* CoCd (P-6m2, no. 187), keeping the CoZn lattice: PBEsol average DOS within approximately ±0.2 eV of the Fermi level 1.164 states/eV per atom, average band velocity magnitude at E_F 2.493 10⁵ m/s, spin polarization around the Fermi energy -53.02 %, largest on-site spin moment 1.064 Bohr magnetons
* PdNi3 (Cmmm): PBE average DOS within approximately ±0.2 eV of the Fermi level 1.583 states/eV per atom, spin polarization around the Fermi energy -78.88 %, largest on-site spin moment 0.764 Bohr magnetons
* SnZrO3 (P4mm, no. 99): r²SCAN V/N 14.5 Å3/atom
* CrCl3, freestanding sheet: PBE total magnetic moment per atom 0.75 μB per atom
* Sr2ZrRuO6 (I4/m, no. 87), (001) in-plane biaxial strain of -1.5%: r²SCAN+rVV10 total magnetic moment per atom 0.20 μB per atom
* wurtzite CdTe: PBE+D3(BJ) calculated energy band gap 0.75 eV [experiment: CdTe (P63mc): band gap = 1.47 eV (film, UV-Vis absorption)]
* RuIr (R-3m, no. 166), keeping the RuNi lattice: LDA average DOS within approximately ±0.2 eV of the Fermi level 0.732 states/eV per atom, average band velocity magnitude at E_F 8.405 10⁵ m/s
* Ti5Al2C3 MAX phase, uniaxial strain ∥ [1-100]: +2%: PBE average DOS within approximately ±0.2 eV of the Fermi level 0.307 states/eV per atom
* L12 LuAl3: PBE bulk modulus B_0 80 GPa
* cubic HfO2: MACE-MPA-0+D3(BJ) (machine-learned potential) ΔE relative to P21/c 55.06 meV per atom
* HgZn3Te4 (P3m1): PBE V/N 30.7 Å3/atom
* hexagonal GaP, uniaxial strain ∥ [11-20]: +1.2%: PBE0@PBE calculated energy band gap 2.56 eV [experiment: GaP (wurtzite, P63mc): band gap = 2.13 eV (nanostructure, 4 K)]
* LaNdH6 (R-3m, no. 166), uniaxial strain ∥ [11-20]: -1%: PBE lattice constant c 18.95 angstrom, crystal density 5.904 g/cc, mean nearest-neighbour distance 2.338 angstrom, distance from hydrogen to the closest atom in its first coordination shell 2.324 angstrom, maximum distance from H to its first-shell neighbors 2.748 angstrom, mean transverse strain ε_trans 0.272 %
* HfZr3Si4 (Pm, no. 6): PET-MAD-S 1.6 (machine-learned potential) enthalpy of formation -0.96 eV atom⁻¹
* zinc blende SiGe (F-43m, no. 216): GW (G0W0 from PBE) calculated energy band gap 1.03 eV [experiment: Si0.5Ge0.5 (alloy, amorphous): optical gap = 1.43 eV (film, hydrogenated a-Si,Ge:H, about 50 at.% Ge, magnetron sputtered, Tauc plot)]
* antifluorite Li2Se (Fm-3m, no. 225): GW (G0W0 from PBE) calculated smallest direct gap 4.914 eV
* La2RuAlO6 (P4/mmm): SevenNet-0 (machine-learned potential) V/N 11.9 Å3/atom
* InAlSb2 (I-42d), +1% biaxial strain in the (001) plane: PBEsol lattice strain Δd/d_0 of the (001) planes -1.056 %
* Cs2Ca2Cl3Br3 (Pmm2, no. 25): optB88-vdW (remark: doubtful) directional harmonic mean hole mass ⟨1/m_h*⟩⁻¹ 1.460 m₀
* LaYO3 (P3m1), +3% uniaxial strain along [11-20], other dimensions held: PBEsol (remark: without LO-TO splitting) highest phonon wavenumber at q = 0 (without LO–TO splitting) 485 cm^-1
* anti-CdI2-type Ti2O: PBEsol enthalpy of formation -1.93 eV atom⁻¹
* Pt2NiAg2Cu7 (Pmm2), +2% biaxial strain in the (001) plane: AM05 average DOS within approximately ±0.4 eV of the Fermi level 0.454 states/eV per atom
* hcp Co (P63/mmc), -3% biaxial strain in the (0001) plane: SevenNet-l3i5 (machine-learned potential) strain energy E_s 11.51 meV per atom, mean in-plane stress (negative in compression) -6.292 GPa
* BiSbSe3, freestanding sheet: PBE+D3(BJ) (remark: doubtful) EA 4.94 eV
* Li2NbSbO6 (R3, no. 146), R3 configuration, 46% heteroatomic pairs: PBE calculated energy band gap 3.17 eV
* Cu2SSe (P3m1, no. 156), (0001) in-plane biaxial strain of -1%: LDA average DOS within approximately ±0.4 eV of the Fermi level 0.313 states/eV per atom, strain energy E_s 1.900 meV per atom, mean in-plane stress (negative in compression) -1.774 GPa
* β-Si3N4, P63/m before relaxation: PBE elastic constant C33 521.4 GPa, elastic constant C44 100.1 GPa [experiment: C33 = 600 GPa (β), C44 = 120 GPa (β, single crystal, single-crystal grains in sintered ceramic)]
* Mo2NbCN2 (P3m1, no. 156), keeping the Ta2NbCN2 lattice: PBE mean nearest-neighbour distance 2.222 angstrom, average distance from the Mo site to its 6 nearest neighbors 2.221 angstrom
* cubic KAlO2: LDA bulk modulus B_0 101 GPa
* Eu2InSi2 (P4/mbm, no. 127): PBE+U largest on-site spin moment 6.730 Bohr magnetons
* Nb2WMoS8 (Cm, no. 8), (100) in-plane biaxial strain of -3.6%: LDA (remark: doubtful) average DOS within approximately ±0.4 eV of the Fermi level 0.450 states/eV per atom
* PbZnTe2, freestanding sheet: AM05 (remark: without LO-TO splitting) highest phonon wavenumber at q = 0 (without LO–TO splitting) 205 cm^-1